DFT results

CsCu$_2$I$_3$ in Cmcm, substitutional Te impurity at the I site (Te$_{I}$) (5-fold site), 1 out of 12
functional: PBE0+D4
calculated largest energy gap near the Fermi level: 2.262 eV
calculated occupied-unoccupied gap: 1.702 eV
net spin magnetisation per cell: 1 μ_B
largest on-site spin moment: 0.236 μ_B

Y2O2Se in P-3m1
functional: AM05
calculated largest energy gap near the Fermi level: 2.100 eV
calculated occupied-unoccupied gap: 2.100 eV

CsKCl$_2$ in P2$_1$/m
functional: HSE
calculated largest energy gap near the Fermi level: 5.878 eV
calculated occupied-unoccupied gap: 5.878 eV

Hg$_2$Zn$_2$STe$_3$ in Pm
functional: HSE
calculated largest energy gap near the Fermi level: 0.249 eV
calculated occupied-unoccupied gap: 0.249 eV

Zn$_6$S$_3$SeTe$_2$ in Pmm2, neutral H in an interstitial position (H$_{i}$), 24 atoms per supercell
functional: revPBE+D3(BJ)
calculated largest energy gap near the Fermi level: 0.371 eV
calculated occupied-unoccupied gap: 0.000 eV

MnHfO$_3$ in R3c, neutral vacancy on the Hf sublattice (V$_{Hf}$), 40 atoms per supercell
functional: DFT-LDA
calculated largest energy gap near the Fermi level: 0.226 eV
calculated occupied-unoccupied gap: 0.000 eV

CdZn6O7 in C2/m
functional: HSE
calculated largest energy gap near the Fermi level: 2.052 eV
calculated occupied-unoccupied gap: 2.052 eV

MgZnSiGeO$_6$ in R3, substitutional Ga impurity at the Mg site (Ga$_{Mg}$), 1 out of 4
functional: r²SCAN
calculated largest energy gap near the Fermi level: 3.852 eV
calculated occupied-unoccupied gap: 0.000 eV

GeSi$_3$O$_8$ in P$\bar{4}$
functional: HSE06@PBE
calculated largest energy gap near the Fermi level: 7.113 eV
calculated occupied-unoccupied gap: 7.113 eV

GeBi$_2$Sb$_2$Te$_7$ in P3m1, neutral Sb-on-Bi antisite (Sb$_{Bi}$) (site 2 of 2), 36 atoms per supercell
functional: HSE06@PBE
calculated largest energy gap near the Fermi level: 0.441 eV
calculated occupied-unoccupied gap: 0.441 eV

BaCd$_2$P$_2$ in P$\bar{3}$m1, neutral vacancy on the P sublattice (V$_{P}$), 30 atoms per supercell
functional: GGA-PBEsol
calculated largest energy gap near the Fermi level: 0.743 eV
calculated occupied-unoccupied gap: 0.000 eV
measured: undoped BaCd2P2 (P-3m1): band gap = 1.46 eV (powder, photoluminescence)

magnesium scandium selenide (MgSc$_2$Se$_4$) in I4$_1$/amd, substitutional Cl impurity at the Se site (Cl$_{Se}$), 1 out of 16
functional: revPBE
calculated largest energy gap near the Fermi level: 1.220 eV
calculated occupied-unoccupied gap: 0.000 eV
measured: undoped MgSc2Se4 (Fd-3m): band gap = 2.3 eV (powder, optical absorption)